{"compound": "Cu2SiSe2S", "space_group": "Cmc21, #36", "method": "HSE06", "theoretical smallest direct band-gap energy Eg,dir [eV]": 2.10}
{"compound": "LiGaTi2O6", "space_group": "C2/m, #12", "method": "r²SCAN", "theoretical smallest direct band-gap energy Eg,dir [eV]": 3.16}
{"compound": "In2GaSiS3", "space_group": "P-3m1, #164", "method": "HSE06+D3", "theoretical smallest direct band-gap energy Eg,dir [eV]": 1.51, "theoretical Eg^SOC [eV]": 1.51, "mass per unit volume [g/cm^3]": 4.33, "decomposition energy (negative if stable) [meV per atom]": 36}
{"compound": "ordered Sn0.5Si0.5F3", "space_group": "R-3m, #166", "method": "HSE06", "theoretical smallest direct band-gap energy Eg,dir [eV]": 6.70, "theoretical Eg^SOC [eV]": 6.34}
{"compound": "TlMg2SbO6", "space_group": "R-3, #148", "method": "HSE06", "theoretical smallest direct band-gap energy Eg,dir [eV]": 3.19}
{"compound": "Al2Ti3O9", "space_group": "C2/c, #15", "method": "r²SCAN", "theoretical smallest direct band-gap energy Eg,dir [eV]": 2.89}
{"compound": "Li2ZnAl2(CN2)5", "space_group": "C222, #21", "method": "B3LYP", "theoretical smallest direct band-gap energy Eg,dir [eV]": 5.39, "mass per unit volume [g/cm^3]": 2.11, "decomposition energy (negative if stable) [meV per atom]": 36}
{"compound": "Be2Nb2O7", "space_group": "P-1, #2", "method": "HSE06", "theoretical smallest direct band-gap energy Eg,dir [eV]": 4.67, "mass per unit volume [g/cm^3]": 4.14}
{"compound": "lanthanum dititanate (La2Ti2O7)", "space_group": "P21, #4", "method": "SCAN", "theoretical smallest direct band-gap energy Eg,dir [eV]": 3.35, "lab value": "band gap 3.8 eV (monoclinic perovskite)"}
{"compound": "KBa4Bi3O", "space_group": "I4/mcm", "method": "HSE06", "theoretical smallest direct band-gap energy Eg,dir [eV]": 1.41, "theoretical Eg^SOC [eV]": 1.07}
{"compound": "ZrWO4", "space_group": "R-3m, #166", "method": "r2SCAN+U", "theoretical smallest direct band-gap energy Eg,dir [eV]": 3.15}
{"compound": "NaSbTe2", "space_group": "Fd-3m, #227", "method": "HSE06", "theoretical smallest direct band-gap energy Eg,dir [eV]": 1.55, "theoretical Eg^SOC [eV]": 1.19, "lab value": "NaSbTe2 (alloy, Fm-3m): band gap 0.47 eV"}